Simulation summary

| compound | space group | case | functional | remark | result | experiment |
|---|---|---|---|---|---|---|
| Pb2BiTaS6 | C2/m | - | PBE | - | average volume per atom 25.5 Å^3/atom | - |
| AgAu4Pd | P-6m2 | - | PBEsol | - | formation energy per atom 0.01 eV atom⁻¹ | - |
| cubic TiH2 | - | - | r²SCAN | - | electronic DOS in a window of about ±0.2 eV centered on the Fermi energy 0.557 states/eV per atom; avg. Fermi velocity v_F 1.969 10⁵ m/s | - |
| Ti2W5 | Fmmm | - | PBEsol | - | distance from W to its farthest first-shell neighbor 2.740 Å | - |
| CaLa2S4 (calcium lanthanum sulfide) | I-42d | - | PBEsol | - | electron effective mass 0.54 m0 | - |
| Sr2TaSnO6 (strontium tantalum tin oxide) | P4/mmm | - | rVV10 | doubtful: it includes the strain energy of another functional's geometry | formation energy per atom -2.72 eV atom⁻¹ | - |
| ordered W0.5Mo0.5 | Ama2 | +2.4% uniaxial strain along [010] | PW91 | - | calculated band gap E_g 0.00 eV | - |
| defect chalcopyrite CdGa2Se4 | - | -3% biaxial strain in the (001) plane, other dimensions held | r²SCAN | - | electron effective mass 0.17 m0 | unstrained CdGa2Se4 (I-4): electron mass 0.14 m_e (single crystal, 13 K, analysis of measured exciton spectra) |